Calculations on ordered MoS1.5Te0.5 (space group Cm, monoclinic) with DFT-LDA yield a conduction-band effective mass of 0.70 m₀.
With DFT-LDA, we obtain for Sn3PbSi4C5Ge3 (space group Pm, monoclinic) a calculated Eg of 0.0 eV.
With SCAN, we obtain for Al5GaP2As3Sb (space group Cm, monoclinic) an orientationally averaged effective hole mass (harmonic average) of 0.300 m₀.
Calculations on a (001)-oriented surface of FeSi-type RuSi (9.4 Å film) with PET-MAD-S 1.6+D3(BJ) (machine-learned potential) yield a surface formation energy of 2.8 J/m2.
Calculations on InGaNAs (space group R3m, rhombohedral) with DFT (PBEsol) yield a density of states N(E) averaged over approximately EF ± 0.2 eV of 0.311 states/eV per atom.
As measured, bulk Ti (P63/mmc) has a band gap of 0 eV (a metal, no gap). Calculations on a (0001)-oriented surface of α-Ti (space group P63/mmc, hexagonal) (13.9 Å film) with DFT (PBE) yield a calculated Eg of 0.0 eV.
Calculations on neutral P on the N site (next to 1 Al) in InAl2N2P (space group P3m1, trigonal) (24-atom cell) with DFT-LDA yield a density of states N(E) averaged over approximately EF ± 0.4 eV of 0.063 states/eV per atom.
Calculations on a (100)-oriented surface of yttrium silver telluride (YAgTe2) (space group P-421m, tetragonal) (10.4 Å film) with DFT (PBEsol) yield an ionization potential (IP) of 5.2 eV.
With DFT (PBEsol), we obtain for a (110)-oriented surface of lead tin selenide (PbSn4Se5) (space group I4/mmm, tetragonal) (6.0 Å film) an ionization potential (IP) of 4.0 eV.
With DFT (PBEsol), we obtain for a neutral Ru-site vacancy in RuCuAl4 intermetallic (space group R-3m, rhombohedral) (24-atom cell) a density of states N(E) averaged over approximately EF ± 0.4 eV of 0.392 states/eV per atom.
Calculations on a (010)-oriented surface of ordered Hf0.5Zr0.5O2 (space group Pmmn, orthorhombic) (3.5 Å film) with PET-OMat-S (machine-learned potential) yield a surface formation energy of 0.8 J/m2.
With PW91, we obtain for a neutral F-site vacancy (site 2 of 5) in Sr3CaHF7 (space group Amm2, orthorhombic) (24-atom cell, from the pure elements) (remark: doubtful: it includes the strain energy of another functional's geometry) an E_form of 6.6 eV.
With DFT (PBE), we obtain for a (010)-oriented surface of monoclinic ZrO2 (space group P21/c, monoclinic) (7.9 Å film) an average nearest-neighbor distance ⟨dNN⟩ of 2.027 Å, a slab thickness d between the centres of the outermost atoms of 6.833 Å and a smallest interatomic separation of 1.932 Å.
In the lab, bulk GaN (wurtzite, P63mc) shows a band gap of 3.5 eV (300 K). With HSE06@PBE, we obtain for a (10-10)-oriented surface of gallium nitride (GaN) (11.0 Å film) a calculated Eg of 2.9 eV.
With SevenNet-l3i5 (machine-learned potential), we obtain for manganese platinum antimonide (MnPtSb) (space group P42/mmc, tetragonal) a formation energy per atom of -0.3 eV atom⁻¹.
Calculations on NbW2 (space group I4/mmm) with DFT (PBE) yield a density of states N(E) averaged over approximately EF ± 0.2 eV of 0.406 states/eV per atom and a mean Fermi velocity ⟨vF⟩ of 7.871 10⁵ m/s.